Calculated properties

crystal	space group	lab value	functional	result
MgSe	R3m	MgSe (zincblende, F-43m): band gap 4.0 eV	DD-RSH-CAM	calculated smallest valence-to-conduction band gap at the same k-point 4.298 eV
A15 Nb3Si	Pm-3n	Nb3Si (Pm-3m): volume 18.79 Å³/atom (diffraction)	GGA-PBEsol	volume 16.2 Å³/atom